Calculated properties

1. Ba₃InN₃ (space group P6₃/m, hexagonal): HSE06 hybrid DFT theoretical minimum direct band gap 1.17 eV, theoretical band-gap energy (incl. SOC) 1.05 eV
2. Ta4CN3 (space group R3m), (01-12) surface: r2SCAN meta-GGA specific surface energy 2.42 J/m^2
3. NiPtSn (space group P63/mmc), (0001) surface: r2SCAN meta-GGA ΔE_ads of undissociated H₂S at the r²SCAN level -0.44 eV
4. powellite (CaMoO₄), ion: H, by: interstitial, directions: 3: a learned potential (on structures that it relaxed and DFT didn't) energy barrier for interstitial hydrogen migration in three dimensions from a machine-learned interatomic potential 0.68 eV
5. Zr2Si3Te (space group Cmcm): r2SCAN+rVV10 calculated density 5.58 g/cc, E_coh 5.62 eV/atom, DOS(E_F) 0.216 per eV per atom
6. MoSeS (space group P-3m1, trigonal): HSE06 hybrid DFT theoretical E_g 1.22 eV; vs expt.: MoSeS (Janus 1H monolayer, P3m1): optical gap = 1.75 eV (monolayer, 77 K, photoluminescence)
7. (11-20) H₂SiCO surface (space group P-62m, hexagonal): r2SCAN+rVV10 specific surface energy 0.12 J/m^2
8. Y₃O₃(O₂)₂ (space group Cm, monoclinic): r2SCAN+rVV10 calculated density 4.80 g/cc, decomposition energy (negative if stable) 119 meV atom⁻¹, E_coh 6.15 eV/atom
9. ScInI₆ (space group P-31m, trigonal): HSE06 hybrid DFT theoretical minimum direct band gap 2.38 eV, theoretical band-gap energy (incl. SOC) 2.01 eV
10. Ba₂CdO₃ (space group Immm, orthorhombic): HSE06 hybrid DFT theoretical E_g 1.79 eV
11. (11-2) SrCo₂F₆ surface (space group Cm, monoclinic): r2SCAN meta-GGA specific surface energy 0.59 J/m^2
12. MnP-type MoAs: r2SCAN+rVV10 compression modulus 186 GPa
13. Zr₃TlB₅ (space group R-3m, rhombohedral): r2SCAN meta-GGA magnetic moment per atom 0.00 μ_B/atom
14. LaAg7Al5 (space group Imm2): r2SCAN meta-GGA theoretical E_g 0.00 eV
15. BaPtO₂ (space group Pnma, orthorhombic): r2SCAN meta-GGA mean atomic volume 19.4 Å³ per atom
16. (11-1) Zn₈Ga₄NbSb₃N₁₆ surface (space group P1, triclinic): r2SCAN meta-GGA (remark: may be polar) specific surface energy 1.38 J/m^2